Calculated properties

| compound | symmetry | case | theory | remark | result | experiment |
|---|---|---|---|---|---|---|
| Zr4Zn2O | Fd-3m | (111) surface | r²SCAN | on the Zr side of (111), next to Zr | barrier to splitting adsorbed H2O in r2SCAN 0.10 eV; transition-state energy for splitting H2O in r2SCAN -0.76 eV; energy of H2O's fragments side by side in r2SCAN -3.97 eV | - |
| monoclinic SnCdCu2SeS3 | Cm | Ni interstitial defect | r²SCAN, against HSE06's band edges | - | defect's donor level, below the conduction-band bottom 0.38 eV; defect's deepest level, from the nearer band edge 0.38 eV | - |
| tetragonal CdMgGe2As4 | I-4 | - | an optimally tuned hybrid (PBE-based) | - | tuned share of exact exchange at short range 24.5 %; spread of the Wannier function that it's tuned on 3.77 Å² | - |
| tetragonal Fe2GeSi | P4/mmm | Ne interstitial defect | r²SCAN | - | change of the cell's net moment with one Ne atom added 1.91 μB | - |
| Ga4SnSb2Se | I-42m | (102) surface, atoms: as cut, against: Si | band alignment (HSE06, as a correction to r²SCAN+rVV10) | - | barrier for electrons from silicon by HSE06 0.15 eV; barrier for holes from silicon by HSE06 -0.62 eV; limiting barrier from silicon by HSE06 -0.62 eV | - |
| orthorhombic Zn7Mg40BaN32 | Imm2 | (110) face | r²SCAN | may be polar | surface energy 1.41 J/m² | - |
| orthorhombic AlFeTm | Amm2 | - | r²SCAN | 4f moments left out | largest atomic moment 2.75 μB; magnetisation 0.16 T; size of the spin polarisation at Fermi level 13 %; lead of parallel spins over the best other order -9 meV per magnetic atom | AlFeTm (MgZn2 type, P63/mmc): saturation moment per atom 0.977 μB |
| tetragonal SnCd2Gd | P4/mmm | - | r²SCAN | - | bulk modulus 63 GPa | - |
| rhombohedral Co7Mn2Dy3 | R-3m | (10-11) face | r²SCAN | - | work function 2.95 eV | - |
| calcite-type InBO3 | R-3c | - | r²SCANh | - | volume 10.4 Å³ per atom | volume 10.36 Å³/atom (296 K, diffraction) |
| monoclinic Rh5B2 | C2/c | - | r²SCAN | - | bulk modulus 272 GPa | - |
| orthorhombic In3Rh4La2 | Cmce | (021) face | r²SCAN | - | surface energy 1.16 J/m² | - |
| orthorhombic AlTi3N | Cmcm | - | HSE | - | theoretical band gap 0.00 eV | - |
| orthorhombic AlPd4Sb | Pnma | (001) face | r²SCAN | - | surface energy 1.10 J/m² | - |
| monoclinic FeMnSi2 | P2_1 | - | r²SCAN | - | shear modulus 118 GPa; Young's modulus 294 GPa | - |
| orthorhombic Al3Ac2Si | Pmm2 | - | r²SCAN | - | adsorption energy of Cl by r2SCAN -2.433 eV | - |
| triclinic BiSn8Zn7As16 | P1 | - | HSEsol | - | theoretical band gap 0.00 eV | - |
| orthorhombic Sn3GeO8 | Immm | Ga interstitial defect | r²SCAN, against HSE06's band edges | - | defect's deepest level, from the nearer band edge 0.34 eV | - |
| tetragonal Ga3SbN20O56 | I-4 | - | r²SCAN | - | electronic permittivity by r2SCAN 2.33 | - |
| tetragonal Zn2AgBO4 | I-42m | - | HSE | - | theoretical band gap 2.16 eV | - |
| orthorhombic Th2LaAs3 | Immm | (103) face | r²SCAN+rVV10 | - | work function 3.04 eV | - |
| monoclinic Y15RuO32 | Cm | - | r²SCAN | - | volume 12.8 Å³ per atom | - |
| monoclinic Bi2MoO10Te2 | C2/c | - | r²SCAN+rVV10 | - | formation energy -1.54 eV per atom | - |
| tetragonal Ga2HgTe4 | I-42m | (001) face | r²SCAN+rVV10 | - | ionization energy 4.72 eV | - |
| orthorhombic HoSeBr | Pmmn | Se on the Br site | the study of a defect in DD-RSH-CAM (with r²SCAN+rVV10's lattice and size correction) | 4f levels left out | defect's donor level by DD-RSH-CAM, below the conduction-band bottom 2.51 eV; defect's acceptor level by DD-RSH-CAM, above the valence-band top 1.63 eV; defect's deepest level by DD-RSH-CAM, from the nearer band edge 1.63 eV | - |
| wurtzite CdSe | P63mc | - | HSE | - | theoretical band gap 1.53 eV | band gap 1.7 eV (300 K) |
| brownmillerite In2Sr2O5 | - | - | r²SCAN | - | magnetic moment 0.00 μB per atom | - |
| orthorhombic CdNa2Cl4 | Pbam | (111) face | r²SCAN | - | ionization energy 7.35 eV | - |
| tetragonal TlZrMg2 | P4/mmm | - | r²SCAN | - | elongation of the equilibrium shape 1; flatness of the equilibrium shape 1.1; mean surface energy of the equilibrium shape 1.24 J/m²; formation energy of a 5 nm particle 0.062 eV per atom; sphericity of the equilibrium shape 0.95 | - |
| tetragonal GaInRh2 | P4/mmm | (102) face | r²SCAN | - | surface energy 1.32 J/m² | - |
| InTlS2-III | - | (10-10) face | HSE06, as a correction to r²SCAN+rVV10 | - | ionisation energy by HSE06 4.63 eV; electron affinity by HSE06 3.87 eV | - |
| cubic ZrRb2Br6 | Fm-3m | - | r²SCAN+rVV10 | - | bulk modulus 17 GPa | - |